First-principles data

r²SCAN+rVV10 gives the gallium thorium nitride GaThN in P4/nmm a volume per atom of 22 Å³ per atom. DFT (r2SCAN) gives the titanium arsenide Ti4As3 in I-43d a volume per atom of 16 Å³ per atom. DFT-PBEsol gives the calcium palladium hydride CaPdH in P213 a volume per atom of 15 Å³ per atom. DFT-PBEsol predicts that the lithium calcium nitride LiCa3N in R3m has a volume per atom of 27 Å³ per atom. DFT (r2SCAN) predicts that the titanium nickel hydride Ti3NiH in P42/mmc has a volume per atom of 13 Å³ per atom. DFT-PBEsol predicts that OsGa2Sn in P42/mnm has a volume per atom of 19 Å³ per atom. DFT (r2SCAN) predicts that MgHg(SCN)4 in P-1 has a volume per atom of 19 Å³ per atom. r²SCAN+rVV10 gives triclinic IrTe2 a volume per atom of 24 Å³ per atom. Experimentally, IrTe2 (C2) has a volume of 23.77 Å³/atom (100 K, diffraction). DFT-PBEsol gives the titanium technetium hydride Ti2TcH2 in I4/mmm a volume per atom of 10 Å³ per atom. DFT (r2SCAN) predicts that the Ti-Au compound TiAu2 in I4/mmm has a volume per atom of 17 Å³ per atom. As measured, TiAu2 (I4/mmm) has a volume of 16.74 Å³/atom (diffraction). r²SCAN+rVV10 predicts that the cesium palladium gallium telluride CsPd5GaTe2 in P4/mmm has a volume per atom of 22 Å³ per atom. rev-vdW-DF2 gives the barium copper phosphide BaCu2P2 in I4/mmm a volume per atom of 18 Å³ per atom. r²SCAN+rVV10 gives Sn3P4O12F6 in P-1 a volume per atom of 15 Å³ per atom. r²SCAN+rVV10 predicts that the Tl-Pb-Bi compound TlPb2Bi in I4/mmm has a volume per atom of 31 Å³ per atom. DFT (r2SCAN) gives the bismuth zinc oxide Bi2ZnO4 in I222 a volume per atom of 16 Å³ per atom. r²SCAN+D4 predicts that AgNO3·H2O in C2 has a volume per atom of 11 Å³ per atom. DFT-PBEsol predicts that the Mg-Pt-Zn-Sn compound MgPt2ZnSn2 in P-4m2 has a volume per atom of 20 Å³ per atom. DFT (r2SCAN) predicts that Mg2Rh5GeB2 in P4/mbm has a volume per atom of 13 Å³ per atom. In experiments on it, the volume is 12.61 Å³/atom (diffraction). DFT (r2SCAN) predicts that the Pd-Zn-Al compound Pd4ZnAl3 in R3 has a volume per atom of 14 Å³ per atom. DFT (r2SCAN) predicts that the Ba-In-Sn compound BaInSn4 in P6/mmm has a volume per atom of 31 Å³ per atom. r²SCAN+rVV10 predicts that InSbSe in P-3m1 has a volume per atom of 31 Å³ per atom. r²SCAN+rVV10 gives Sr2AcN2 in P-3m1 a volume per atom of 26 Å³ per atom. DFT (r2SCAN) gives MgIr in Pm-3m a volume per atom of 15 Å³ per atom. DFT (r2SCAN) gives the cesium copper oxide CsCu3O2 in P-3m1 a volume per atom of 21 Å³ per atom. In experiments on CsCu3O2 (P-3m1), the volume is 21.65 Å³/atom (diffraction). DFT (r2SCAN) predicts that Ti3N2H in R3m has a volume per atom of 10 Å³ per atom. r²SCAN+rVV10 predicts that the copper telluride Cu2Te3 in P-3m1 has a volume per atom of 23 Å³ per atom. DFT (r2SCAN) predicts that Th2PoTe in Fm-3m has a volume per atom of 30 Å³ per atom. DFT (r2SCAN) predicts that the lithium copper uranium oxide Li3CuUO5 in Cm has a volume per atom of 10 Å³ per atom. DFT (r2SCAN) gives NaCuHfSe2S in Cmcm a volume per atom of 21 Å³ per atom. DFT (r2SCAN) predicts that the barium beryllium nitride BaBe2N2 in I4/mcm has a volume per atom of 13 Å³ per atom. DFT-PBEsol gives the Li-Au-Sn compound Li2Au2Sn in R-3m a volume per atom of 17 Å³ per atom. DFT (r2SCAN) predicts that Mg(SCN)2 in Pnnm has a volume per atom of 17 Å³ per atom.